First-principles data

iridium cobalt nickel silicide IrCoNiSi$_6$ (P3m1); PET-OMat-S (machine-learned potential); atomic volume: 13.9 Å3/atom
AlB2-type titanium diboride; PET-MAD-S 1.6 (machine-learned potential); atomic volume: 8.5 Å3/atom [experiment: volume 8.59 Å³/atom (diffraction)]
ilmenite-type magnesium metastannate; DFT-LDA; atomic volume: 11.0 Å3/atom
tantalum niobium nitride TaNbN$_2$ (P$\bar{3}$m1); SevenNet-l3i5 (machine-learned potential); atomic volume: 11.0 Å3/atom